Pt6AgZn (P4/mmm), -0.5% uniaxial strain along [100] | PET-OMAD-S (machine-learned potential) | V/N: 14.9 Å3/atom
LiMn6P4 (#166) | GGA-PBE | highest spin moment of any atom: 1.880 μ_B
GaB3N2P2 (#187) | r2SCAN+rVV10 | hole conductivity effective mass (directional harmonic mean): 0.216 m_e
Ga2AlPAs2 (#156) | GW (G0W0@LDA) | calculated direct band gap: 1.156 eV
Zr2HfSiO8 (Cmm2) | mBJ | electron effective mass m*: 1.23 m_e
TaCo3 (R-3m), +1.2% biaxial strain in the (0001) plane | GGA-PBEsol | DOS within ~0.4 eV of EF: 1.111 states/eV per atom | E(ε) − E(0): 5.469 meV per atom | average in-plane normal stress (+ tensile, − compressive): 6.207 GPa
TaSiC2 (#186) | GGA-PBE (remark: doubtful: it includes the strain energy of another functional's geometry) | formation enthalpy: 0.09 eV/atom
ZrGe2SiO8 (#12) | DFT-LDA | V/N: 9.5 Å3/atom
ScInGa2O6 (Cm) | revPBE | V/N: 12.6 Å3/atom
BaSrMg4Bi4 (#164), under uniaxial strain of +2.4% in the [1-100] direction | GGA-PBE | electron effective mass m*: 0.03 m_e
alpha-CsSnI3 | PET-MAD-S 1.6+D3(BJ) (machine-learned potential) | K0: 16 GPa
InGa3AlAs5 (#44), Imm2 ordered phase, 40% dissimilar pairs | MACE-MPA-0 (machine-learned potential) | V/N: 24.8 Å3/atom
Hg6S2Se3Te (#156) | Stillinger-Weber (force field) | C44: 17.28 GPa | Poisson's ratio (Hill): 0.347 | polycrystalline longitudinal elastic wave velocity vl: 3.100 km s⁻¹ | S-wave velocity of the polycrystalline material: 1.502 km s⁻¹ | Debye temperature ΘD from the average sound velocity: 165.7 K
ferroelectric LiTaO3 (R3c) | DFT-LDA (remark: doubtful) | electron effective mass m*: 0.91 m_e
Ir2P (#225) | GGA-PBE | DOS within ~0.2 eV of EF: 0.308 states/eV per atom | mean Fermi velocity ⟨vF⟩: 9.690 10⁵ m/s
WO3 (Pm-3m) | r²SCAN | V/N: 13.7 Å3/atom [expt.: WO3 (P21/c): volume 13.24 Å³/atom (diffraction)]
α-Sn2P2O7 | GGA-PBEsol | smallest first-neighbour distance of oxygen: 1.520 Å | maximum first-shell bond length around oxygen: 1.591 Å
CdIn2SiO6 (P-6m2) | r2SCAN+rVV10 | V/N: 12.5 Å3/atom
RuCo5 (#164), (0001) biaxial strain, ε = -3.6% | SevenNet-l3i5 (machine-learned potential) | V/N: 11.0 Å3/atom
cubic SrRuO3 (Pm-3m) | DFT-LDA | net magnetization: 0.23 μB per atom [expt.: SrRuO3 (perovskite): saturation moment per atom 0.32 μB (approximate, ground state)]
cubic perovskite PbTiO3 | GGA-PBEsol | K0: 191 GPa [expt.: PbTiO3 (tetragonal perovskite, P4mm): bulk modulus 88 GPa (single crystal, Brillouin light scattering)]
YbPbTe2 (#166) | GGA-PBEsol | cell parameter a: 4.482 Å | c lattice constant: 22.14 Å | volumetric mass density: 8.219 g/cm3 | average nearest-neighbor distance: 3.155 Å
AlN (P63/mmc), -0.75% uniaxial strain along [11-20] | PBEsol+D3 (remark: without LO-TO splitting) | highest optical phonon frequency at Γ: 798 cm⁻¹ [expt.: AlN (F-43m): highest zone-centre phonon 646 cm⁻¹ (film, infrared spectroscopic ellipsometry)]
hcp Mg, (11-20) biaxial strain, ε = -1.6% | GGA-PBEsol | strain perpendicular to the (11-20) plane: 0.915 %
ScInAl2N4 (#123) | r²SCAN | calculated energy band gap: 0.82 eV
ZrTiO4 (Pc) | GGA-PBE | avg. NN distance at the Ti site (7 neighbors): 2.151 Å
YP (Fm-3m), on the lattice of YAs | GGA-PBE (remark: without LO-TO splitting) | highest optical phonon frequency at Γ: 195 cm⁻¹
Pb2SnNbO6 (P4/mmm) | GGA-PBEsol | volumetric mass density: 8.889 g/cm3 | average nearest-neighbor distance: 2.184 Å | cell parameter a: 5.760 Å | c lattice constant: 4.065 Å | avg. NN distance at the Sn site (6 neighbors): 2.061 Å
NiAgCu2 (#3), (001) biaxial strain, ε = +1.5% | EAM (force field) | V/N: 13.6 Å3/atom
GaBS2 (#187), (0001) biaxial strain, ε = -1.2% | rev-vdW-DF2 | E(ε) − E(0): 3.544 meV per atom | average in-plane normal stress (+ tensile, − compressive): -2.694 GPa
4H-SiC, +3.6% (0001) biaxial strain, out-of-plane dimension fixed | GGA-PBE | static dielectric constant ε0: 11.0 [expt.: unstrained SiC (4H, P63mc): static permittivity 9.7 (300 K)]
InCr2FeO4Br4, 2D sheet, lattice parameters set to InCr2FeO4Cl4 values | GGA-PBE | vacuum work function: 5.59 eV